Crystal & Space group & Functional & Result & measured \\
\hline
vulcanite (CuTe) & - & PBE+D3(BJ) & cell length a 3.121 Å; unit cell dimension b 3.980 Å; unit-cell parameter c 6.823 Å; density ρ 7.489 g/cm3; ⟨d_NN⟩ 2.598 Å; average layer-to-layer distance 6.823 Å & a = 3.155, b = 4.092, c = 6.956 Å (diffraction, on the paper's own axes), density 7.09 g/cm³ (orthorhombic, 298 K) \\
Ag₂AlGaTe₄ & I4̄, no. 82 & PBEsol & bulk modulus B_0 50 GPa & - \\